DFT results

According to PBEsol, Al$_4$CuIr$_5$ (P4/mmm) (remark: without LO-TO splitting) has a top optical phonon of 451 cm⁻¹. According to PBEsol, a neutral As vacancy defect (VAs) (site 5 of 5) in Al$_3$Ga$_3$As$_5$Sb (Pm) (relative to the pure elements, supercell of 24 atoms) has a defect formation energy of 3.42 eV. At the optB88-vdW level, a neutral Sn vacancy (next to 3 Au and 1 Cu) in Au4CuInSn6 (P1) (24-atom cell, from the pure elements) (remark: doubtful: it includes the strain energy of another functional's geometry) shows a defect formation energy of -0.06 eV. At the PBEsol level, O replacing F (OF) (site 1 of 3) in BiNiF$_5$ (C2/c) (1 in every 20 substituted) (remark: not the ground state) shows a computed widest gap near the Fermi level of 0.549 eV and a computed gap between filled and empty levels of 0.085 eV. According to r2SCAN, a neutral Sr vacancy in Sr3IrN3 (P63/m) (28-atom cell, from the pure elements) has a defect formation energy of 2.47 eV. According to optB88-vdW, the (11$\bar{2}$0) face of GaNb$_4$C$_2$P (P$\bar{6}$m2) (8.0 Å thick film) has a work function of 3.78 eV. At the PBEsol level, NiBa$_2$N$_2$ (I4/mmm) shows a volume of 20.6 Å³ per atom. At the r2SCAN-L level, Au substituting for Pd (12-fold site) in SrPd3P (C2/m) (1 in 18) (remark: doubtful: it includes the strain energy of another functional's geometry) shows a substitution energy of 0.40 eV. According to HSE06, Co replacing Bi (CoBi) in Bi$_2$Se$_3$O$_{10}$ (C2/c) (1 in every 4 substituted) has a computed widest gap near the Fermi level of 2.592 eV, a computed gap between filled and empty levels of 2.592 eV, a net spin moment of the cell of 4 μB and a largest spin moment on one atom of 3.111 μB. At the r2SCAN level, Al$_2$Ir$_2$FeMnHf$_2$ (P$\bar{4}$m2) shows a lattice constant a of 4.404 Å and a lattice constant c of 6.327 Å. At the r2SCAN+D3(BJ) level, 1T-niobium disulfide (P$\bar{3}$m1) shows a lattice constant a of 3.370 Å and a lattice constant c of 5.879 Å. Experimentally, NbS2 (P-3m1) has a = 3.42, c = 5.938 Å (film, 293 K, synchrotron powder XRD). According to MVS, the (001) face of AlCsSe$_2$ (C2/c) (5.5 Å thick film) has an ionization potential of 5.25 eV.